Calculations on lithium iron silicate (Li<sub>2</sub>FeSiO<sub>4</sub>) in Pnma, No. 62 with HSE06 yield a calculated least direct gap of 3.74 eV.
With HSE06, we obtain for SnK<sub>2</sub>As<sub>2</sub>O<sub>6</sub> in P-3m1, No. 164 a calculated least direct gap of 4.68 eV, a calculated band gap with spin-orbit coupling of 4.18 eV and a calculated least direct gap with spin-orbit coupling of 4.68 eV.
Calculations on Ba<sub>2</sub>PuO<sub>6</sub>H in P1, No. 1 with HSE06 yield a calculated least direct gap of 3.21 eV.
With HSE06, we obtain for K3NiPd3O8 in C2/m a calculated least direct gap of 2.30 eV.
Calculations on V<sub>3</sub>TiO<sub>9</sub> in Cc, No. 9 with HSE06 yield a calculated least direct gap of 1.59 eV.
Calculations on Rb<sub>6</sub>H<sub>4</sub>S in Cmcm, No. 63 with HSE06 yield a calculated least direct gap of 3.41 eV and a calculated band gap with spin-orbit coupling of 3.41 eV.
Calculations on Mn<sub>3</sub>Rb<sub>6</sub>Br<sub>14</sub> in P3, No. 143 with HSE06 yield a calculated least direct gap of 0.66 eV.
With HSE06, we obtain for NaIn2I3 in Immm a calculated least direct gap of 2.39 eV, a calculated band gap with spin-orbit coupling of 1.93 eV and a calculated least direct gap with spin-orbit coupling of 2.30 eV.
Calculations on CdAg<sub>2</sub>GeS<sub>4</sub> in Pna2<sub>1</sub>, No. 33 with HSE06 yield a calculated least direct gap of 2.01 eV and a calculated band gap with spin-orbit coupling of 1.99 eV. Measurements on it find a band gap of 2.32 eV (UV/vis/NIR diffuse reflectance).
Calculations on Sn<sub>3</sub>MgCu<sub>2</sub>S<sub>8</sub> in R-3m, No. 166 with HSE06 yield a calculated least direct gap of 1.48 eV, a calculated band gap with spin-orbit coupling of 1.40 eV and a calculated least direct gap with spin-orbit coupling of 1.48 eV. As measured, Sn3MgCu2S8 (cubic, Fd-3m) has a band gap of 1.65 eV (powder).
Calculations on Ce<sub>5</sub>C<sub>2</sub>Cl<sub>9</sub> in P-1, No. 2 with HSE06 yield a calculated least direct gap of 2.44 eV.
With HSE06, we obtain for NdKSiSe<sub>4</sub> in P2<sub>1</sub>, No. 4 (remark: 4f levels left out) a calculated least direct gap of 3.05 eV.
With r2SCAN+rVV10, we obtain for NpCaBa<sub>2</sub>S<sub>6</sub> in P2<sub>1</sub>/c, No. 14 a calculated least direct gap of 1.23 eV and a calculated band gap with spin-orbit coupling of 1.16 eV.
With r2SCAN, we obtain for CoTl<sub>3</sub>Na<sub>3</sub>O<sub>8</sub> in R-3m, No. 166 a calculated least direct gap of 0.44 eV and a calculated band gap with spin-orbit coupling of 0.42 eV.
Calculations on Cs3PmNb2O8 in P-3m1 with HSE06 (remark: 4f levels left out) yield a calculated least direct gap of 5.95 eV.
With r2SCAN+rVV10, we obtain for C16H14OS in Pc a calculated least direct gap of 3.57 eV.
Calculations on Sr2YBiO6 in Fm-3m with HSE06 yield a calculated least direct gap of 4.06 eV, a calculated band gap with spin-orbit coupling of 4.09 eV and a calculated least direct gap with spin-orbit coupling of 4.09 eV.
Calculations on CuLa<sub>2</sub>RbS<sub>4</sub> in Cmcm, No. 63 with HSE06 yield a calculated least direct gap of 2.05 eV and a calculated band gap with spin-orbit coupling of 2.00 eV.
With HSE06, we obtain for Cr<sub>3</sub>InMn<sub>2</sub>Se<sub>8</sub> in R-3m, No. 166 a calculated least direct gap of 1.49 eV.
With HSE06, we obtain for Nb<sub>2</sub>LaCsO<sub>7</sub> in P4/mmm, No. 123 a calculated least direct gap of 3.35 eV and a calculated band gap with spin-orbit coupling of 3.07 eV.
Calculations on Cs3ZnCl5 in I4/mcm with HSE06 yield a calculated least direct gap of 5.88 eV and a calculated band gap with spin-orbit coupling of 5.85 eV.
Calculations on Fe<sub>3</sub>CaN<sub>3</sub> in P2<sub>1</sub>/m, No. 11 with HSE06 yield a calculated least direct gap of 1.19 eV.
With r2SCAN+U, we obtain for VKP<sub>4</sub>O<sub>12</sub> in C2/m, No. 12 a calculated least direct gap of 1.82 eV.
Calculations on ZrPu<sub>2</sub>Rb<sub>2</sub>Te<sub>6</sub> in C2/m, No. 12 with HSE06 yield a calculated least direct gap of 1.47 eV.